Simulation summary

| Formula | Space group | Case | Functional | Computed smallest direct gap [eV] | lab value |
|---|---|---|---|---|---|
| ZnSr2N2 | I4/mmm | +1% (001) biaxial strain | HSE06@PBE | 1.782 | - |
| PbSnO3 (lead metastannate) | Amm2 | +0.75% (010) biaxial strain | HSE06 | 3.325 | unstrained PbSnO3 (Fd-3m): band gap 2.8 eV (powder, UV-vis diffuse reflectance) |
| YSc2In2N5 | Imm2 | -2% biaxial strain in the (001) plane | PBEsol | 0.781 | - |
| ordered Hf0.5Zr0.5O2 | Cmmm | -3% (001) biaxial strain, out-of-plane dimension fixed | PBE0@PBE | 6.657 | - |
| Mo2WS6 | P3m1 | uniaxially strained by -2% along [11-20] | PBE0@PBE | 2.930 | - |
| SnGeSiN4 | Pm | +5.4% shear deformation between [010] and [001] | HSE06@PBE | 2.913 | - |
| ordered WSe0.5Te1.5 | P3m1 | -0.8% (0001) biaxial strain | GW (G₀W₀@LDA) | 1.385 | - |
| VPO5 (vanadyl phosphate) | C2/m | - | PBEsol | 1.971 | - |